DFT results

Calculations on HfTiNb4Ga6 (space group C2/m, no. 12) with DFT-HSE06 yield a D(E) averaged from about 0.4 eV below to about 0.4 eV above EF of 0.353 states/eV per atom and an excess enthalpy over a mechanical mixture of Cmmm TiNb2Ga3 and Cmmm HfNb2Ga3 of 7.818 meV/atom.
With SevenNet-l3i5+D3(BJ) (machine-learned potential), we obtain for Ba2Sr4TiO8 (space group I4/mmm, no. 139) a V/N of 18.2 Å3/atom.
Calculations on Ga5Al2Sb7 (space group I-4m2, no. 119) with DFT-HSE06 yield an enthalpy of formation of -0.26 eV per atom.
With MS-B86bl, we obtain for the (10-11) surface of Li2CaAg2P2 (space group R-3m) (3.6 Å film) (remark: doubtful: it includes the strain energy of another functional's geometry) a surface energy γ of 0.90 J/m².
Calculations on FeCo10Ni (space group Pmm2) with DFT-r2SCAN yield a D(E) averaged from about 0.4 eV below to about 0.4 eV above EF of 0.778 states/eV per atom, a near-EF spin polarization of -69.64 % and a largest atomic spin magnetic moment of 2.768 Bohr magnetons.
With SOGGA, we obtain for the MnP-type IrSi (110) surface (space group Pnma, no. 62) (thickness t = 9.8 Å) a workfunction of 4.88 eV. Experimentally, IrSi (Pnma) has a work function of 5.08 eV (photoemission in UHV).
With HISS, we obtain for the MAX-phase V2GaC (10-10) surface (thickness t = 10.0 Å) a workfunction of 3.80 eV.
Calculations on a neutral Cu vacancy in a sheet of CuSO4 (24-atom cell) with DFT-PBEsol yield a valence band maximum below the vacuum level of 7.66 eV.
Calculations on Co3Ni3Cu (space group P6_3/m, no. 176) with DFT-PBEsol yield an elastic constant C13 of 130.8 GPa, an elastic constant C33 of 418.8 GPa, an elastic constant C44 of 71.70 GPa, a largest atomic spin magnetic moment of 1.691 Bohr magnetons, an isotropic Poisson ratio (VRH) of 0.321 and a polycrystalline longitudinal elastic wave velocity vl of 6.078 km/s.
With HISS, we obtain for a two-dimensional structure of MgMoO4 (space group C2/c, no. 15) (number of layers: 2) a CBM depth below vacuum of 4.43 eV.
Calculations on the Te(Cl) defect in Cs2TlTiCl6 (space group R-3, no. 148) (1 of 18 replaced) with DFT (LDA) yield a total spin magnetic moment of the cell of 2 Bohr magnetons and a largest atomic spin magnetic moment of 0.722 Bohr magnetons.
Calculations on Cd2HgZnSe4 (space group Amm2, no. 38) with DFT-r2SCAN yield a lattice parameter along the a axis of 4.252 Å, a lattice constant b of 8.537 Å and a c lattice constant of 12.07 Å.
Calculations on the Sb(Ge) defect (3-fold site) in Hf2Ge3SiN8 (space group Cm, no. 8) (1 of 6 replaced) with SevenNet-0+D3(BJ) (machine-learned potential) yield a substitution energy E_sub of 1.10 eV.
Calculations on the GaAlTe3 (010) surface (space group Cc, no. 9) (thickness t = 6.3 Å) with DFT-r2SCAN yield a surface energy γ of 0.35 J/m².
With DFT-HSE06, we obtain for the Cl(Se) defect in a sheet of MoSSe (1 of 12 replaced) a theoretical widest DOS gap near the Fermi level EF of 1.784 eV and a theoretical ε(lowest unoccupied) − ε(highest occupied) of 0.000 eV.
Calculations on the neutral Cd(Zn) defect (site 1 of 3) in Cd2HgZn3S6 (space group Pm, no. 6) (24-site supercell, all Δμ = 0 relative to the elemental phases) with DFT-HSE06 yield a ΔEf of 0.45 eV.
Calculations on the neutral Y(i) defect in YLuF6 (space group Fm-3m, no. 225) (supercell size: 32 atoms) with PBE0@PBE yield a theoretical widest DOS gap near the Fermi level EF of 7.474 eV, a theoretical ε(lowest unoccupied) − ε(highest occupied) of 2.065 eV, a total spin magnetic moment of the cell of 1 Bohr magnetons and a largest atomic spin magnetic moment of 0.206 Bohr magnetons.
With PET-OMAD-S (machine-learned potential), we obtain for the Sb(Nb) defect (5-fold site) in Ba2Nb5O9 (space group P4/mmm, no. 123) (1 of 10 replaced) a substitution energy E_sub of 4.63 eV.
Calculations on the Co(Pt) defect in FePt2Ni9 (space group P4/mmm, no. 123) (1 of 8 replaced) with DFT-r2SCAN yield a substitution energy E_sub of 0.44 eV.
Calculations on MgCoCuO3 (space group Pmn2_1, no. 31) with DFT-HSE06 (remark: doubtful) yield a theoretical band-gap energy of 1.51 eV.
Calculations on the neutral Ta(P) defect (site 2 of 2) in ordered Ta0.5Nb0.5P (space group Pc, no. 7) (supercell size: 32 atoms) with DFT-r2SCAN yield a theoretical ε(lowest unoccupied) − ε(highest occupied) of 0.000 eV.
With DFT-r2SCAN, we obtain for 2H-YCuO2 a lattice parameter along the a axis of 3.532 Å and a c lattice constant of 11.37 Å. Measurements on it find a = 3.522, c = 11.42 Å (powder).
Calculations on the Hf(Ti) defect (site 1 of 3) in TaTi5C4Si2 (space group P-3m1, no. 164) (1 of 20 replaced) with DFT-r2SCAN yield a substitution energy E_sub of 0.18 eV.
Calculations on the Ge(Sn) defect in HfZrSn (space group P4/nmm, no. 129) (1 of 8 replaced) with DFT-r2SCAN yield a lattice parameter along the a axis of 4.124 Å, a c lattice constant of 7.884 Å, an average bond length at the dopant site (9 nearest neighbors) of 2.896 Å and a relative change in volume per atom of -1.528 %.
Calculations on the neutral Ag(La) defect in La2Rh4AgAs3 (space group P-4m2, no. 115) (supercell size: 30 atoms) with WC yield a D(E) averaged from about 0.4 eV below to about 0.4 eV above EF of 0.558 states/eV per atom.
Calculations on the SrPdRuGe2 (100) surface (space group I-4m2, no. 119) (thickness t = 8.4 Å) with DFT-r2SCAN yield a mean nearest-neighbor separation of 2.542 Å, a slab thickness between the outermost nuclei of 7.162 Å and a min. internuclear distance of 2.332 Å.
Calculations on Eu2Zn3In (space group Cm) with DFT-r2SCAN yield a magnetization M of 2.40 Bohr magnetons per atom.
With DFT-PBEsol, we obtain for the Hg(Cd) defect (site 2 of 3) in Cd3Zn2S3Te2 (space group Cm, no. 8) (1 of 9 replaced) a substitution energy E_sub of 0.78 eV.
With PET-OMat-S (machine-learned potential), we obtain for the neutral Vac(Mn) defect (8-fold site) in Mn3Al4 (space group I4/mmm, no. 139) (supercell of 35 atoms, under aluminum-rich conditions) a ΔEf of 0.37 eV.
With SevenNet-l3i5+D3(BJ) (machine-learned potential), we obtain for Zn7HgSe2Te4S2 (space group P1) an excess enthalpy over a mechanical mixture of Cm Zn4SeTe2S and Cm Hg4SeTe2S of 0.434 meV/atom.
Calculations on the InAlBSb3 (010) surface (space group Imm2, no. 44) (thickness t = 4.2 Å) with r²SCAN+D3(BJ) yield a surface energy γ of 0.56 J/m².
With DFT-HSE06, we obtain for the (10-10) surface of Ba2Ag (space group P-3m1) (4.1 Å film) (remark: doubtful: it includes the strain energy of another functional's geometry) a surface energy γ of 0.43 J/m².